Simulation summary

SrZrPd4Si4 (#99) by MACE-MPA-0 (machine-learned potential) (remark: without LO-TO splitting) → highest-frequency Γ mode without LO–TO splitting 357 cm-1
trigonal Te (P3121), -0.75% uniaxial strain along [11-20] by PET-OMAD-S (machine-learned potential) (remark: without LO-TO splitting) → highest-frequency Γ mode without LO–TO splitting 131 cm-1 [experiment: unstrained Te (trigonal, P3121): highest zone-centre phonon = 140 cm⁻¹ (300 K, Raman scattering)]